We ran WC on a (110)-oriented surface of zinc-blende GaP (F-43m, cubic) (7.8 Å thin film) and found that its ionization potential is 5.4 eV. Measurements on it find an ionisation energy of 6.01 eV ((110) face). When InGa$_{3}$Al$_{4}$P$_{6}$As$_{2}$ (Cm, monoclinic) is calculated with PBE, the ΔH$_{f}$ is -0.5 eV per atom. When V$_\text{Sc}^{×}$ in MgCu2-type ScNi$_{2}$ (24-atom supercell) is calculated with r²SCAN, the density of states N(E) averaged over approximately E$_{F}$ ± 0.4 eV is 0.839 states/eV per atom. We ran HSE06@PBE on Na$_{6}$AsPSe$_{8}$ (P-4, tetragonal) and found that its theoretical energy gap is 1.5 eV. We ran LDA on a (10-10)-oriented surface of wurtzite GaAs (13.9 Å thin film) and found that its ionization potential is 4.9 eV. When GaAs (F-43m) is measured, the ionisation energy is 5.47 eV (vacuum-cleaved surface). When Zr$_\text{Ti}$ in Ti$_{2}$HfCN$_{2}$ (P-3m1, trigonal) (substitution level 1/8) is calculated with MACE-MPA-0 (machine-learned potential), the substitution energy is 0.3 eV. We ran PBE on an atomically thin sheet of 2H-WTe$_{2}$ (number of layers: 2) and found that its conduction band minimum below the vacuum level is 3.6 eV. We ran PBE on WTiO4 (I-4m2) and found that its ΔH$_{f}$ is -2.4 eV per atom. We ran PBEsol on a two-dimensional structure of trigonal Pt₂SSeTe₂ (P3m1, trigonal) (2 layers) (remark: doubtful) and found that its E$_{vac}$ − E$_{F}$ is 5.0 eV. We ran PBE on the (001) surface of C49 TiSi2 (Cmcm) (8.9 Å film) and found that its surface energy γ is 1.6 J m⁻². When S substituting for N (next to 3 B) in SbBN2 (P-3m1) (1 in 16) is calculated with rev-vdW-DF2 (remark: doubtful: the moment doesn't fit the electron count, so bands are partly filled on this k-mesh), the total magnetization of the cell is 0.875 μB and the largest single-site spin moment (m$_{max}$) is 0.143 μB. When a (001)-oriented surface of ZnSiO$_{3}$ (C2/m, monoclinic) (11.0 Å thin film) is calculated with HSE06@PBE, the conduction band minimum below the vacuum level is 4.3 eV. When a (100)-oriented surface of In$_{3}$Ga$_{2}$As$_{4}$Sb (Imm2, orthorhombic) (6.4 Å thin film) is calculated with PBE+D3(BJ) (remark: doubtful: it includes the strain energy of another functional's geometry), the surface energy γ is 0.7 J m⁻². We ran PBE on α-quartz SiO$_{2}$ and found that its theoretical largest gap near E$_{F}$ is 6.037 eV and its theoretical E$_{LUMO}$ − E$_{HOMO}$ is 6.037 eV. Experiment gives it a band gap of 9.0 eV (quartz, approximate). We ran PBEsol on CrNbO$_{4}$ (I-4m2, tetragonal) and found that its ΔH$_{f}$ is -2.4 eV per atom. We ran PBE+D3(BJ) on Li$_{3}$PSe$_{3}$S (Cm, monoclinic) (remark: doubtful: it includes the strain energy of another functional's geometry) and found that its energy of mixing ΔE$_{mix}$ (reference states: Li$_{3}$PS$_{4}$ and Li$_{3}$PSe$_{4}$, both in space group I-42m) is 0.988 meV/atom.